Calculated properties

Task: estimate the r²SCAN+U result for NiTcO3 (R3c).
Answer: largest site-resolved magnetic moment 1.65 μB, spontaneous magnetization 0.00 T and energetic preference for ferromagnetism over the lowest-lying alternative ordering -116.2 meV per magnetic atom

Task: estimate the r²SCAN result for Rb2MnCrO4 (Pc).
Answer: largest site-resolved magnetic moment 3.81 μB and spontaneous magnetization 0.25 T

Task: estimate the GGA-PBE result for V2WO6 (P42/mnm).
Answer: largest site-resolved magnetic moment 1.19 μB, spontaneous magnetization 0.00 T, abs(P(EF)) 0.0 % and energetic preference for ferromagnetism over the lowest-lying alternative ordering -27 meV per magnetic atom
Experiment gives it an ordered moment of 0.9 μB (for V, neutron powder diffraction).

Q: What does r²SCAN give for Au2MnAl (Cmmm)?
A: The largest site-resolved magnetic moment is 4.20 μB, the spontaneous magnetization is 0.00 T, the abs(P(EF)) is 0.0 % and the energetic preference for ferromagnetism over the lowest-lying alternative ordering is -37 meV per magnetic atom.
In experiments on Au2MnAl (Fm-3m), the saturation magnetisation is 0.406 T (0 K).

Q: What does GGA-PBEsol give for Mn3B10 (C2/m) (remark: the magnetic order is undecided)?
A: The largest site-resolved magnetic moment is 0.48 μB, the spontaneous magnetization is 0.01 T, the abs(P(EF)) is 9 % and the energetic preference for ferromagnetism over the lowest-lying alternative ordering is 0.0 meV per magnetic atom.

Task: estimate the GGA-PBE result for Rb2MoF6 (I4/mmm).
Answer: largest site-resolved magnetic moment 1.04 μB, spontaneous magnetization 0.00 T and energetic preference for ferromagnetism over the lowest-lying alternative ordering -1 meV per magnetic atom

Q: What does r²SCAN+U give for K2TiIrO6 (Fm-3m)?
A: The largest site-resolved magnetic moment is 0.79 μB, the spontaneous magnetization is 0.00 T, the abs(P(EF)) is 0.0 % and the energetic preference for ferromagnetism over the lowest-lying alternative ordering is -130.5 meV per magnetic atom.

Q: What does r²SCAN give for CaV2O4 (I4_1/a)?
A: The largest site-resolved magnetic moment is 1.51 μB, the spontaneous magnetization is 0.59 T and the energetic preference for ferromagnetism over the lowest-lying alternative ordering is 5 meV per magnetic atom.
In the lab, CaV2O4 (antiferromagnetic low-temperature phase, P21/c) shows an ordered moment of 1.06 μB (for V, neutron powder diffraction).

Q: What does r²SCAN give for HfMnGe (P-62m)?
A: The largest site-resolved magnetic moment is 3.35 μB, the spontaneous magnetization is 0.66 T and the abs(P(EF)) is 2 %.

Task: estimate the r²SCAN result for Rh4Pt4B (I4/mmm).
Answer: largest site-resolved magnetic moment 0.75 μB, spontaneous magnetization 0.48 T, abs(P(EF)) 28 % and energetic preference for ferromagnetism over the lowest-lying alternative ordering 17.5 meV per magnetic atom

Task: estimate the r²SCAN result for Li3Sc3Nb2C4 (R-3m).
Answer: largest site-resolved magnetic moment 0.08 μB, spontaneous magnetization 0.05 T and abs(P(EF)) 4 %

Task: estimate the r²SCAN result for Na3MgNi4O8 (P2/m) (remark: the magnetic order is undecided).
Answer: largest site-resolved magnetic moment 1.62 μB, spontaneous magnetization 0.00 T and energetic preference for ferromagnetism over the lowest-lying alternative ordering -1 meV per magnetic atom